CoRhBaAs2 [No. 119]; HSE06 hybrid DFT (remark: without LO-TO splitting); highest-frequency Γ mode without LO–TO splitting: 283 cm⁻¹
GaInAg2Te4 [No. 82]; GGA-PBEsol; calculated min. direct gap: 0.195 eV [experiment: AgGa0.5In0.5Te2 (alloy, I-42d): band gap 1.16 eV (film, 295 K, optical absorption edge)]